Calculations on Ca3SiSe (space group P3m1) with PET-OMat-S (machine-learned potential) yield an atomic volume of 29.0 Å³/atom.
With DFT-LDA, we obtain for ordered GaSe0.5S0.5 (space group P-6m2, #187) (-3.6% (0001) biaxial strain) an atomic volume of 21.1 Å³/atom.
With MACE-MPA-0 (machine-learned potential), we obtain for ordered Zr0.5Hf0.5O2 (space group Pmc2_1, #26) an atomic volume of 12.2 Å³/atom.
Calculations on ordered Sc0.5In0.5N (space group Pmm2, #25) with GGA-PBEsol yield an atomic volume of 11.9 Å³/atom.
With GGA-PBEsol, we obtain for ordered Sc0.75In0.25N (space group Pm-3m, #221) an atomic volume of 11.6 Å³/atom.
Calculations on ordered CdS0.75Se0.25 (space group Pmm2, #25) (+0.8% (001) biaxial strain) with Stillinger-Weber (force field) yield an atomic volume of 25.8 Å³/atom.
As measured, CdSO4 (Pmn21) at ambient pressure has a volume of 12.12 Å³/atom (diffraction). Calculations on CdSO4 (space group F-43m, #216) (at p = 1.5 GPa) with DFT-LDA yield an atomic volume of 22.6 Å³/atom.
As measured, NaNO3 (R-3c) has a volume of 12.28 Å³/atom (diffraction). Calculations on NaNO3 (space group R3m) with GGA-PBE yield an atomic volume of 12.9 Å³/atom.
Calculations on MnFePt (space group Fmm2, #42) with MACE-MPA-0 (machine-learned potential) yield an atomic volume of 13.8 Å³/atom.
Calculations on InGa2Bi3 (space group I-4m2, #119) (+1% (001) biaxial strain) with GGA-PBE yield an atomic volume of 36.0 Å³/atom.
With GGA-PBEsol, we obtain for LuAlTa2O8 (space group P2) an atomic volume of 11.2 Å³/atom.
Calculations on GaSb (space group Pm-3m, #221) with GGA-PBEsol yield an atomic volume of 22.2 Å³/atom.